Computed values

2H-tungsten diselenide (space group P6₃/mmc, no. 194); rev-vdW-DF2 (remark: without LO-TO splitting); highest optical phonon frequency at Γ 300 cm^-1; vs experiment: highest zone-centre phonon 310 cm⁻¹ (resonant Raman scattering)
LuNbO4 (space group I41/amd); PET-OMAD-S (machine-learned potential) (remark: without LO-TO splitting); highest optical phonon frequency at Γ 861 cm^-1
CsCl-type TiCo; EAM (force field) (remark: without LO-TO splitting); highest optical phonon frequency at Γ 269 cm^-1
AlIn (space group P4/mmm); PET-OMat-S (machine-learned potential) (remark: doubtful: it relaxed to a cell whose proportions differ from the given one's by over 8%; without LO-TO splitting); highest optical phonon frequency at Γ 174 cm^-1
RbBiF₄ (space group R3̄m, no. 166); SevenNet-l3i5 (machine-learned potential) (remark: without LO-TO splitting); highest optical phonon frequency at Γ 418 cm^-1
magnesium oxide (space group Fm3̄m, no. 225), (111)-plane biaxial strain: +2.4%; LDA (remark: without LO-TO splitting); highest optical phonon frequency at Γ 375 cm^-1; vs experiment: unstrained MgO (rocksalt, Fm-3m): highest zone-centre phonon 401 cm⁻¹ (powder, IR absorption)
NiCoAl2 (space group R3m); PET-OMat-S (machine-learned potential) (remark: without LO-TO splitting); highest optical phonon frequency at Γ 372 cm^-1
GeSb₂S₂Te₂, atomically thin sheet, biaxial strain ε∥ = +1.6%; LDA (remark: without LO-TO splitting); highest optical phonon frequency at Γ 239 cm^-1
lead selenide (space group P6₃/mmc, no. 194); r²SCAN (remark: without LO-TO splitting); highest optical phonon frequency at Γ 124 cm^-1
Ti₄Ni₃P₈ (space group P4̄m2, no. 115); PET-OMat-S (machine-learned potential) (remark: without LO-TO splitting); highest optical phonon frequency at Γ 388 cm^-1
Sr₂BiTaO₆ (space group P4/mmm, no. 123); SevenNet-0 (machine-learned potential) (remark: without LO-TO splitting); highest optical phonon frequency at Γ 730 cm^-1
V₃Ru (space group Fm3̄m, no. 225); SevenNet-0 (machine-learned potential) (remark: without LO-TO splitting); highest optical phonon frequency at Γ 178 cm^-1